{"compound": "orthorhombic Cu2GeSe3", "system": "Ti replacing Cu, sublattice concentration 1/10", "method": "DFT-r2SCAN", "lattice parameter a [Å]": 4.093, "lattice constant b [Å]": 11.75, "unit-cell parameter c [Å]": 5.503, "average bond length at the dopant site (4 nearest neighbors) [Å]": 2.507, "per-atom volume change ΔV/V_0 [%]": 2.286}
{"compound": "double perovskite TaAlSr2O6", "system": "Nb replacing Ta, sublattice concentration 1/4", "method": "DFT-PBEsol", "lattice parameter a [Å]": 7.768, "average bond length at the dopant site (6 nearest neighbors) [Å]": 1.976, "per-atom volume change ΔV/V_0 [%]": -0.040}
{"compound": "Ga4PtRh", "space_group": "P4/mmm", "method": "DFT-r2SCAN", "lattice parameter a [Å]": 4.167, "unit-cell parameter c [Å]": 5.885}
{"compound": "1T-ZrTe2", "space_group": "P-3m1", "method": "r2SCAN+D3(BJ)", "lattice parameter a [Å]": 3.983, "unit-cell parameter c [Å]": 6.706, "lab value": "a = 3.946, c = 6.624 Å (single crystal, single-crystal X-ray diffraction)"}
{"compound": "NpSb", "space_group": "Fm-3m", "method": "DFT-PBEsol", "lattice parameter a [Å]": 6.119, "lab value": "a = 6.249 Å (NaCl type)"}
{"compound": "Al4CuNiCo2", "space_group": "Amm2", "method": "DFT-r2SCAN", "lattice parameter a [Å]": 4.080, "lattice constant b [Å]": 5.624, "unit-cell parameter c [Å]": 8.210}
{"compound": "Ba3RuFe2O9", "space_group": "P-3m1", "system": "Re substituting for Fe, 1 in 4", "method": "DFT-r2SCAN", "lattice parameter a [Å]": 5.695, "unit-cell parameter c [Å]": 6.997, "average bond length at the dopant site (6 nearest neighbors) [Å]": 1.917, "per-atom volume change ΔV/V_0 [%]": 3.034}
{"compound": "Sc3GaO6", "space_group": "Cmc21", "system": "In substituting for Ga, 1 in 4", "method": "DFT-r2SCAN", "lattice parameter a [Å]": 8.292, "lattice constant b [Å]": 10.44, "unit-cell parameter c [Å]": 5.161, "average bond length at the dopant site (4 nearest neighbors) [Å]": 2.033, "per-atom volume change ΔV/V_0 [%]": 1.149}
{"compound": "TiZrPb2O6", "space_group": "R3m", "system": "Ta replacing Ti, sublattice concentration 1/4", "method": "DFT-r2SCAN", "lattice parameter a [Å]": 5.756, "unit-cell parameter c [Å]": 14.28, "average bond length at the dopant site (6 nearest neighbors) [Å]": 1.991, "per-atom volume change ΔV/V_0 [%]": 0.952}
{"compound": "L10 PtCo", "system": "W replacing Pt, sublattice concentration 1/16", "method": "DFT-r2SCAN", "lattice parameter a [Å]": 2.674, "unit-cell parameter c [Å]": 3.728, "average bond length at the dopant site (12 nearest neighbors) [Å]": 2.635, "per-atom volume change ΔV/V_0 [%]": -0.120}
{"compound": "CuYBaS3", "space_group": "Cmcm", "system": "Ag replacing Cu, sublattice concentration 1/6", "method": "DFT-r2SCAN", "lattice parameter a [Å]": 4.032, "lattice constant b [Å]": 13.56, "unit-cell parameter c [Å]": 10.26, "average bond length at the dopant site (4 nearest neighbors) [Å]": 2.526, "per-atom volume change ΔV/V_0 [%]": 0.954}
{"compound": "rutile VO2", "space_group": "P42/mnm", "system": "Se replacing O, 25% Se doping", "method": "DFT-r2SCAN", "lattice parameter a [Å]": 5.114, "unit-cell parameter c [Å]": 2.833, "average bond length at the dopant site (3 nearest neighbors) [Å]": 2.565, "per-atom volume change ΔV/V_0 [%]": 23.61}
{"compound": "Pt2SnHfSe8", "space_group": "P-1", "method": "r2SCAN+rVV10", "lattice parameter a [Å]": 3.743, "lattice constant b [Å]": 6.566, "unit-cell parameter c [Å]": 12.05}
{"compound": "InGeGaTe3", "space_group": "P3m1", "system": "Zn replacing Ga, sublattice concentration 1/4", "method": "DFT-r2SCAN", "lattice parameter a [Å]": 4.265, "unit-cell parameter c [Å]": 10.35, "average bond length at the dopant site (6 nearest neighbors) [Å]": 2.928, "per-atom volume change ΔV/V_0 [%]": -0.550}
{"compound": "InTi2N MAX phase", "method": "DFT-r2SCAN", "lattice parameter a [Å]": 3.070, "unit-cell parameter c [Å]": 14.01, "lab value": "a = 3.07, c = 13.97 Å (hexagonal)"}
{"compound": "ZnLiFrPo2", "space_group": "I-4m2", "method": "DFT-HSE06", "lattice parameter a [Å]": 4.631, "unit-cell parameter c [Å]": 16.29}
{"compound": "Ta3Nb4CN6", "space_group": "P3m1", "system": "As substituting for N (site 1 of 6), 4.17% As", "method": "DFT-r2SCAN", "lattice parameter a [Å]": 2.981, "unit-cell parameter c [Å]": 20.30, "average bond length at the dopant site (6 nearest neighbors) [Å]": 2.384, "per-atom volume change ΔV/V_0 [%]": 2.268}
{"compound": "2H-SiC", "method": "DFT-r2SCAN", "lattice parameter a [Å]": 3.075, "unit-cell parameter c [Å]": 5.048, "lab value": "a = 3.08, c = 5.05 Å (2H (wurtzite))"}
{"compound": "ordered Hf0.25Zr0.75", "space_group": "Pmm2", "method": "DFT-r2SCAN", "lattice parameter a [Å]": 3.232, "lattice constant b [Å]": 5.127, "unit-cell parameter c [Å]": 5.604}
{"compound": "Co2Fe3Mn", "space_group": "Cmmm", "method": "DFT-r2SCAN", "lattice parameter a [Å]": 4.090, "lattice constant b [Å]": 12.09, "unit-cell parameter c [Å]": 2.835, "theoretical density [g cm⁻³]": 8.062, "mean NN distance [Å]": 2.447, "minimum nearest-neighbour distance [Å]": 2.429}
{"compound": "SnGe2SiSe8", "space_group": "P2", "system": "Ga replacing Ge (site 2 of 2), sublattice concentration 1/8", "method": "DFT-r2SCAN", "lattice parameter a [Å]": 5.922, "lattice constant b [Å]": 9.763, "unit-cell parameter c [Å]": 5.943, "average bond length at the dopant site (4 nearest neighbors) [Å]": 2.406, "per-atom volume change ΔV/V_0 [%]": -0.839}
{"compound": "Zn5Ag2Au5", "space_group": "C2/m", "method": "DFT-r2SCAN", "lattice parameter a [Å]": 12.05, "lattice constant b [Å]": 3.808, "unit-cell parameter c [Å]": 9.391}
{"compound": "PdSi15O32", "space_group": "P1", "method": "DFT-r2SCAN", "lattice parameter a [Å]": 9.466, "lattice constant b [Å]": 9.806, "unit-cell parameter c [Å]": 9.894}
{"compound": "CuAg2Ta", "space_group": "P4/mmm", "method": "DFT-r2SCAN", "lattice parameter a [Å]": 2.797, "unit-cell parameter c [Å]": 8.112, "theoretical density [g cm⁻³]": 12.04, "mean NN distance [Å]": 2.723, "avg. distance from Ag to its 12 NNs [Å]": 2.823}
{"compound": "AlAsO4", "space_group": "Cmmm", "system": "Cl substituting for O (next to 2 Al and 1 As), 1 in 32", "method": "DFT-r2SCAN", "lattice parameter a [Å]": 6.148, "lattice constant b [Å]": 6.317, "unit-cell parameter c [Å]": 2.870, "average bond length at the dopant site (3 nearest neighbors) [Å]": 2.159, "per-atom volume change ΔV/V_0 [%]": 3.769}
{"compound": "GaCuNiSr", "space_group": "R3m", "method": "DFT-r2SCAN", "lattice parameter a [Å]": 4.193, "unit-cell parameter c [Å]": 15.76}
{"compound": "CdGeN2", "space_group": "I-42d", "system": "Ag substituting for Cd, 25% Ag", "method": "DFT-r2SCAN", "lattice parameter a [Å]": 4.948, "unit-cell parameter c [Å]": 8.484, "average bond length at the dopant site (4 nearest neighbors) [Å]": 2.277, "per-atom volume change ΔV/V_0 [%]": -0.493}
{"compound": "D03 GaFe3", "space_group": "Fm-3m", "system": "Pb replacing Ga, sublattice concentration 1/8", "method": "DFT-r2SCAN", "lattice parameter a [Å]": 5.841, "average bond length at the dopant site (8 nearest neighbors) [Å]": 2.629, "per-atom volume change ΔV/V_0 [%]": 2.437}
{"compound": "Sc2Pt3Sn", "space_group": "P-3m1", "method": "DFT-r2SCAN", "lattice parameter a [Å]": 4.627, "unit-cell parameter c [Å]": 11.53}
{"compound": "cotunnite (PbCl2)", "method": "DFT-PBEsol", "lattice parameter a [Å]": 7.671, "lattice constant b [Å]": 4.091, "unit-cell parameter c [Å]": 9.963, "theoretical density [g cm⁻³]": 5.907, "mean NN distance [Å]": 2.888, "minimum nearest-neighbour distance [Å]": 2.881, "lab value": "a = 7.608, b = 4.525, c = 9.03 Å (on the paper's own axes), density = 5.85 g/cm³ (293 K)"}
{"compound": "Pb3SSeTe", "space_group": "C2/m", "method": "DFT-r2SCAN", "lattice parameter a [Å]": 14.59, "lattice constant b [Å]": 4.413, "unit-cell parameter c [Å]": 12.47}
{"compound": "SnSi5Ge6", "space_group": "P2", "system": "Sb replacing Ge (next to 3 Si and 1 Sn), sublattice concentration 1/12", "method": "DFT-r2SCAN", "lattice parameter a [Å]": 5.715, "lattice constant b [Å]": 5.667, "unit-cell parameter c [Å]": 8.935, "average bond length at the dopant site (4 nearest neighbors) [Å]": 2.639, "per-atom volume change ΔV/V_0 [%]": 2.196}